Simulation summary

1. Hf2SnGeO8 (Cmm2): PBEsol transverse acoustic velocity vT in polycrystalline form 3.604 km s⁻¹, elastic Debye temperature θD 529.2 K
2. wurtzite SiGe: r²SCAN transverse acoustic velocity vT in polycrystalline form 4.011 km s⁻¹, elastic Debye temperature θD 474.8 K
3. In2AlP2As (P3m1, no. 156): r²SCAN transverse acoustic velocity vT in polycrystalline form 2.877 km s⁻¹, elastic Debye temperature θD 327.6 K
4. ZrSi5N8 (Pm, no. 6): GFN1-xTB (tight binding) transverse acoustic velocity vT in polycrystalline form 3.932 km s⁻¹, elastic Debye temperature θD 574.4 K
5. aluminum nitride (AlN) (F-43m, no. 216): PET-OMat-S (machine-learned potential) transverse acoustic velocity vT in polycrystalline form 6.265 km s⁻¹, elastic Debye temperature θD 938.6 K; vs measured: AlN (wurtzite, P63mc): transverse speed of sound = 6333 m/s, Debye temperature = 950 K (0 K, calorimetric)
6. Al3PAs2 (P3m1): PBE transverse acoustic velocity vT in polycrystalline form 3.630 km s⁻¹, elastic Debye temperature θD 424.5 K
7. MgAg2 (Immm): PET-OMat-S (machine-learned potential) (remark: doubtful) transverse acoustic velocity vT in polycrystalline form 1.488 km s⁻¹, elastic Debye temperature θD 190.6 K
8. GeSi2N4 (Pm, no. 6): PBEsol transverse acoustic velocity vT in polycrystalline form 5.097 km s⁻¹, elastic Debye temperature θD 760.4 K
9. CSi3O8 (Cmmm): PBEsol transverse acoustic velocity vT in polycrystalline form 5.513 km s⁻¹, elastic Debye temperature θD 934.6 K
10. tungsten disulfide (WS2) (Pa-3, no. 205): LDA transverse acoustic velocity vT in polycrystalline form 2.689 km s⁻¹, elastic Debye temperature θD 354.7 K; vs measured: WS2 (2M (monoclinic, 1T' layers), C2/m): Debye temperature = 206.7 K (powder, calorimetric, heat capacity)
11. Na2CdSe2 (Ibam, no. 72): PBEsol transverse acoustic velocity vT in polycrystalline form 1.530 km s⁻¹, elastic Debye temperature θD 172.9 K
12. alpha-PbO2-type GeO2 (Pbcn): r²SCAN transverse acoustic velocity vT in polycrystalline form 4.840 km s⁻¹, elastic Debye temperature θD 766.6 K; vs measured: GeO2 (rutile, P42/mnm): transverse speed of sound = 4.85 km/s (polycrystal); GeO2 (tetragonal, P42/mnm): Debye temperature = 870 K